Computed values

compound; space group; case; theory; remark; result; measured
LaAsS2; Cm; -; mTASK; -; directionally averaged hole effective mass (harmonic mean) 2.212 m0; -
NbMnRuIr; F-43m; +1% biaxial strain in the (111) plane; vdW-DF-cx; -; net magnetic moment μ 1.20 μ_B/atom; -
Fe2Pb2OS2F2; I4/mmm; under an applied pressure of 2 GPa; r²SCAN; -; ΔV/V -2.271 %; -
rock-salt BaTe; Fm-3m; -; HSE06@PBE; -; calculated min. direct gap 2.581 eV; -
rock-salt InP; Fm-3m; -2.25% uniaxial strain along [111]; M06-SX; -; calculated electronic band gap 0.00 eV; unstrained InP (F-43m): band gap = 1.3 eV (300 K)
thortveitite-type Sc2Ge2O7; C2/m; +1.5% biaxial strain in the (100) plane; MS1; -; "strain energy Es 3.531 meV per atom; average in-plane stress (σxx + σyy)/2 (tensile > 0) 3.539 GPa"; -
IGZO (InGaZnO4); R3m; +1% (10-10) biaxial strain; SOGGA11; -; "strain energy Es 1.090 meV per atom; average in-plane stress (σxx + σyy)/2 (tensile > 0) 1.894 GPa"; -
TaAu2; P63/mmc; on the lattice of TaRh2; HSE; -; calculated electronic band gap 0.00 eV; -
In6Zr3HfMg2; I4mm; under an applied pressure of 4.5 GPa; AM05; -; D(E) averaged from about 0.4 eV below to about 0.4 eV above EF 0.547 states/eV per atom; -
Na2TlPS4; I-42m; -; PET-OMat-S (machine-learned potential); without LO-TO splitting; highest Γ-point phonon frequency 511 cm^-1; -
Al7P3As2Sb2; R3m; -; PET-OMat-S (machine-learned potential); -; "min. optical phonon freq. at Γ (imag. as negative) 35.82 cm^-1; mean κ_lat (T = 300 K) 19.09 W m⁻¹ K⁻¹; lattice thermal conductivity κ⊥ (normal to c) at 300 K 23.43 W m⁻¹ K⁻¹; c-axis component of the lattice thermal conductivity tensor at 300 K 10.39 W m⁻¹ K⁻¹; κl,avg (300 K, no isotope scattering) 19.19 W m⁻¹ K⁻¹"; -
Nb4Si3GeS4; I-42m; -; r2SCAN+rVV10; -; mean atomic volume 15.7 Å³/atom; -
In2Ga4AsP3BiSb; C2; -; GGA-PBEsol; -; "D(E) averaged from about 0.4 eV below to about 0.4 eV above EF 0.080 states/eV per atom; ω_max(Γ) of the simulation cell 323.0 cm^-1; mixing enthalpy with respect to C2 In2Ga4AsP3Sb2 and C2 In2Ga4AsP3Bi2 2.519 meV per atom"; -
AuNiMg2; Fm-3m; -; vdW-DF2; without LO-TO splitting; highest Γ-point phonon frequency 293 cm^-1; -
Ga5InSr4Si2; Imm2; -; optB88-vdW; -; ΔEf -0.54 eV/atom; -
Zr2SSe2Te; Pm; -; HSE06+D3(BJ); doubtful: the gap is so narrow that the bands may be crossed or inverted; calculated min. direct gap 0.458 eV; -
hydrogen bromide phase III; Cmc21; under an applied pressure of 1 GPa; rVV10; -; calculated min. direct gap 4.164 eV; -
WZn2CaO6; R3; -; WC; -; mean atomic volume 11.8 Å³/atom; -
BaIr2Ru; R3m; -; HSE; -; mean atomic volume 23.9 Å³/atom; -
CuLi2RbS2; I4/mmm; -; GGA-PBEsol; -; ΔEf -1.00 eV/atom; -
Ag3In2; P-3m1; -; r2SCAN+SOC; -; ΔEf -0.03 eV/atom; -
Rb2CdBr4; I4/mmm; -; MACE-MPA-0 (machine-learned potential); -; bulk modulus B 13 GPa; -
Zn2BeMnO4; I-42m; [110] axis strained by -2.4%, remaining dimensions unchanged; HSE; -; "largest on-site spin moment 4.227 Bohr magnetons; strain energy Es 4.849 meV per atom; uniaxial tensile stress (negative in compression) -6.109 GPa"; -
Au2BaAs2; P21/m; -; r²SCAN; -; "D(E) averaged from about 0.2 eV below to about 0.2 eV above EF 0.385 states/eV per atom; Voigt–Reuss–Hill shear modulus 25.19 GPa; Hill Young's modulus EH 68.07 GPa; polycrystalline Poisson's ratio ν (Hill average) 0.351; speed of sound (longitudinal, polycrystalline) 3.358 km s⁻¹; polycrystalline transverse sound velocity 1.607 km s⁻¹"; -
GeSi2; Imma; +1% axial strain in the [010] direction; LDA; -; mean atomic volume 20.6 Å³/atom; -
Zn3MoN4; Pmn21; -; PBEsol+DMFT; -; "largest lasting magnetic moment of any d shell in the paramagnetic regime 0.051 Bohr magnetons; max. instantaneous d moment 1.652 Bohr magnetons"; -
GaInW2O8; Imm2; under an applied pressure of 4.5 GPa; WC; -; D(E) averaged from about 0.4 eV below to about 0.4 eV above EF 0.440 states/eV per atom; -
hafnium monosulfide (HfS); I41md; -; HSE; -; mean atomic volume 17.0 Å³/atom; -
beta-cobalt pyroarsenate; -; under an applied pressure of 5 GPa; PBEsol+DMFT; -; "largest lasting magnetic moment of any d shell in the paramagnetic regime 2.901 Bohr magnetons; max. instantaneous d moment 2.921 Bohr magnetons"; -
MgS; P42/mnm; -; r²SCAN; without LO-TO splitting; highest Γ-point phonon frequency 368 cm^-1; MgS (Fm-3m): highest zone-centre phonon = 240 cm⁻¹ (infrared spectroscopy)
RuCo2Si2; I4/mmm; -1% (001) biaxial strain; HSE; -; "D(E) averaged from about 0.2 eV below to about 0.2 eV above EF 0.539 states/eV per atom; strain energy Es 2.071 meV per atom; average in-plane stress (σxx + σyy)/2 (tensile > 0) -2.774 GPa"; -
caesium tantalate (CsTaO3); R-3; -; revTPSS; -; conduction-band effective mass 0.97 m0; -